Simulation summary

Task: estimate the PBEsol result for CrPt₂In (#123) (under biaxial strain of +2.4% in the (001) plane).
Answer: magnetic moment 0.00 μB/atom

Task: estimate the r2SCAN result for MnRu₂Li (#166) (at 9 GPa).
Answer: magnetic moment 0.00 μB/atom

Task: estimate the LDA (VWN) result for L12 Fe₃Ga (+1.5% uniaxial deformation along [111]).
Answer: magnetic moment 1.69 μB/atom

Task: estimate the PBEsol result for VPd₂Au (#63) (remark: not the ground state).
Answer: magnetic moment 0.39 μB/atom

Task: estimate the v2-sregTM result for V2Sn2S7Se (P3m1) (at 1 GPa).
Answer: magnetic moment 0.17 μB/atom

Task: estimate the r2SCAN result for BaLuCuCoO5 (P4mm).
Answer: magnetic moment 0.42 μB/atom

Task: estimate the HSE06 result for hexagonal Laves phase Mn₂Co₃Ge (-1.5% biaxial strain parallel to (112̄0), zero out-of-plane strain).
Answer: magnetic moment 2.22 μB/atom

Q: What does HSE12s give for Co₃Au₃Sn₂ (#6) (under uniaxial strain of +2% in the [010] direction, other dimensions fixed)?
A: The magnetic moment is 0.00 μB/atom.

Task: estimate the WC result for wurtzite MnTe (#186) (remark: not the ground state).
Answer: magnetic moment 2.45 μB/atom

Task: estimate the PBEsol result for Mn₂AlAu (#123).
Answer: magnetic moment 1.46 μB/atom

Task: estimate the WC result for NiAs-type CrS (#194) (with the lattice vectors of NbS).
Answer: magnetic moment 1.51 μB/atom

Q: What does HSE06 give for MgCrF₅ (#15) (moments alternating up-down-up-down)?
A: The magnetic moment is 0.00 μB/atom.

Task: estimate the PBEsol+SOC result for Fe₆SnSi (#123) (FM spin arrangement).
Answer: magnetic moment 1.38 μB/atom

Q: What does PBEsol give for Eu₃SnZnTe₅ (#160) (at 2 GPa)?
A: The magnetic moment is 2.09 μB/atom.

Q: What does r2SCAN+SOC give for HfFeBC (P4/nmm) (+4.5% biaxial strain in the (001) plane) (remark: not the ground state)?
A: The magnetic moment is 0.32 μB/atom.

Measurements on Ni2MnIn (Fm-3m) find a saturation moment per atom of 1.1 μB (powder, ground-state spontaneous magnetisation).
Q: What does PBEsol give for Ni2MnIn (Fm-3m)?
A: The magnetic moment is 1.03 μB/atom.